DFT results

r2SCAN+rVV10 predicts that Ni₃BiS (No. 51) has a net magnetic moment μ of 0.00 μB/atom.
G0W0@HSE06 predicts that CuCd₂O₃ (No. 71) (start: HSE06) has a G0W0 quasiparticle band gap with an HSE06 starting point of 1.51 eV, a smallest direct QP gap between same-spin bands from one-shot GW on HSE06 of 2.35 eV, a splitting between majority- and minority-spin conduction band edges in HSE06-based G0W0 of 0.00 eV and an exchange splitting of the valence band maximum from G0W0 on top of HSE06 of 0.00 eV.
r2SCAN+rVV10 gives Zr₂Te₅ (No. 12) a density of 6.88 g/cc, an energy relative to competing phases of 14 meV atom⁻¹, an E_coh per atom of 4.41 eV per atom and an electronic density of states at the Fermi level N(E_F) of 0.20 per eV per atom.
r2SCAN+U gives Fe₃ScO₆ (No. 4) a cell volume per atom of 11.1 Å³/atom.
HSE06 predicts that MgOs₂O₆ (No. 150) has a calculated VBM–CBM gap of 1.12 eV.
r2SCAN gives CaMgCoSnS4 (Pm) a calculated VBM–CBM gap of 0.67 eV.
r2SCAN predicts that SrCo4Al2Ge2 (P4/mmm) has a density of 6.51 g/cc, an E_coh per atom of 4.32 eV per atom and an electronic density of states at the Fermi level N(E_F) of 0.394 per eV per atom.
HSE06 gives Sc₂GeTe (No. 166) a calculated VBM–CBM gap of 0.00 eV.
r2SCAN+rVV10 gives LiZn₂ScS₄ (112̄1) (No. 156) a specific surface energy of 0.88 J m⁻².
a test of r2SCAN+rVV10's magnetic order (no splitting calculated) predicts that Cu(SCN)₂ (No. 2) (remark: not an altermagnet) has a HSE06 mean altermagnetic band splitting of 0.000 eV.
r2SCAN gives Pt₉Si (No. 63) a cell volume per atom of 15.4 Å³/atom.
r2SCAN predicts that LiTaNb₂N₄ (110) (No. 58) has a specific surface energy of 2.41 J m⁻².
r2SCAN predicts that LiAg₄Fe₃F₁₄ (No. 166) has a density of 5.00 g/cc, an energy relative to competing phases of 19 meV atom⁻¹ and an E_coh per atom of 3.93 eV per atom.
r2SCAN gives AgVF₇ (No. 74) a net magnetic moment μ of 0.00 μB/atom.
r2SCAN gives NbV₂S (010) (No. 63) a work function φ of 4.35 eV.
r2SCAN predicts that Nb₅VS₈ (No. 53) has a modulus of rigidity (G) of 76 GPa and a Young's modulus of 185 GPa.
r2SCAN gives LaCuO₂ (No. 123) a bulk modulus B_0 of 149 GPa. When LaCuO2 (delafossite, R-3m) is measured, the bulk modulus is 154 GPa (powder, 298 K, 3rd-order Birch-Murnaghan fit, high-pressure XRD).
LDA predicts that LiMnN (No. 31) has a bulk modulus B_0 of 128 GPa.
r2SCAN+U predicts that InRhTiO₅ (No. 33) has a density of 6.69 g/cc.
r2SCAN predicts that CaBi₂SiO₆ (No. 2) has a density of 6.40 g/cc, an energy relative to competing phases of 23 meV atom⁻¹ and an E_coh per atom of 5.10 eV per atom.
r2SCAN predicts that WTeO₆ (No. 74) has a density of 5.18 g/cc, an energy relative to competing phases of 27 meV atom⁻¹ and an E_coh per atom of 5.01 eV per atom.
r2SCAN gives the (321) surface of Co2RhGa4 (I4/mmm) a specific surface energy of 1.41 J m⁻².
r2SCAN predicts that Nb₃In₆Si (No. 8) has a cell volume per atom of 22.5 Å³/atom.
r2SCAN predicts that Ni₁₆OS₁₅ (No. 187) has a density of 5.43 g/cc, an energy relative to competing phases of 36 meV atom⁻¹ and an E_coh per atom of 4.29 eV per atom.
r2SCAN predicts that NbV₂C₂Se₂ (No. 164) has a density of 6.28 g/cc, an energy relative to competing phases of 155 meV atom⁻¹, an E_coh per atom of 5.81 eV per atom and an electronic density of states at the Fermi level N(E_F) of 0.31 per eV per atom.
r2SCAN predicts that K₂Ba₃Nb₂Re₂O₁₃ (010) (No. 63) has a valence band maximum below the vacuum level of 1.02 eV.
r2SCAN+rVV10 predicts that ordered InTe₀.₅S₂.₅ (No. 2) has a ΔE_f of -0.43 eV per atom.
r2SCAN+rVV10 predicts that MgSbTe (No. 6) has a cell volume per atom of 32.4 Å³/atom.
r2SCANh predicts that Sm₂O₃ (No. 167) has a cell volume per atom of 15.8 Å³/atom. When Sm2O3 (C2/m) is measured, the volume is 14.97 Å³/atom (diffraction).
AMSET (on r2SCAN's bands) gives Ba₂Sr₂BiSbTe (No. 19) (light: sun, lifetime: 1, gap: HSE06, bands: semilocal) an electron mobility μ_n in the solar cell of 6.2 cm² V⁻¹ s⁻¹ and a hole mobility (μ_h) of the cell's absorber of 38.1 cm² V⁻¹ s⁻¹.
r2SCAN+U gives Li₃Fe₂SbO₆ (No. 8) a net magnetic moment μ of 0.00 μB/atom.
r2SCAN+rVV10 predicts that Y₂Rh₃AuCd₂ (113) (No. 115) has a work function φ of 3.82 eV.